formula & symmetry & case & method & result & observed \\
\hline
Pb2ZrGeN4 & Cm & - & DFT (PBEsol) & lattice constant a 9.649 Å; lattice constant b 5.929 Å; lattice constant c 5.408 Å; density 8.119 g/cm³; mean distance to the nearest neighbour 2.005 Å; β of the conventional cell 123.0 ° & - \\
niobium tungsten molybdenum silicide (NbW2MoSi8) & Cmmm & (100)-plane biaxial strain: +3% & DFT (r2SCAN) & lattice constant a 4.519 Å; lattice constant b 8.133 Å; lattice constant c 9.392 Å; density 7.516 g/cm³; mean distance to the nearest neighbour 2.627 Å; shortest distance from Si to its first shell of neighbours 2.625 Å & - \\
aluminum tantalum nitride (Al3Ta3N8) & P-6 & P = 15 GPa & DFT-LDA & lattice constant a 7.946 Å; lattice constant c 3.197 Å; density 6.990 g/cm³; mean distance to the nearest neighbour 1.832 Å; longest distance from Ta to its first shell of neighbours 1.935 Å; change in volume -8.711 % & - \\
sodium indium oxide (NaInO2) & R-3m & P = 20 GPa & DFT (PBE) & lattice constant a 3.154 Å; lattice constant c 15.36 Å; density 6.392 g/cm³; mean distance to the nearest neighbour 2.196 Å; shortest distance from Na to its first shell of neighbours 2.291 Å; longest distance from Na to its first shell of neighbours 2.291 Å & NaInO2 (rhombohedral delafossite, R-3m) at ambient pressure: a = 3.235 Å (hexagonal setting) \\